HISS predicts that AuCd4 in I4/mmm (remark: doubtful: this method may have relaxed the cell to another structure than the given one) has an average volume per atom of 20.6 Å³ per atom.

HSE06+D3(BJ) gives SiTe2 in Ibam an average volume per atom of 31.1 Å³ per atom.

r2SCAN gives CaInN in P4/nmm an average volume per atom of 18.3 Å³ per atom.

LDA predicts that BaLu2Se4 in Fd-3m has an average volume per atom of 30.8 Å³ per atom. In the lab, BaLu2Se4 (Pnma) shows a volume of 27.54 Å³/atom (293 K, diffraction).

rigid-ion Morse (force field) predicts that rutile SnO2 in P42/mnm (+2.4% biaxial strain in the (110) plane) has an average volume per atom of 12.4 Å³ per atom. When unstrained SnO2 (P42/mnm) is measured, the volume is 11.92 Å³/atom (diffraction).

PET-MAD-S 1.6 (machine-learned potential) gives AgAuZnGeTe4 in I-4 an average volume per atom of 30.3 Å³ per atom.

r2SCAN predicts that MgHg6Se5Te2 in R3m has an average volume per atom of 30.9 Å³ per atom.

r2SCAN predicts that CoZn2 in P-3m1 has an average volume per atom of 12.8 Å³ per atom.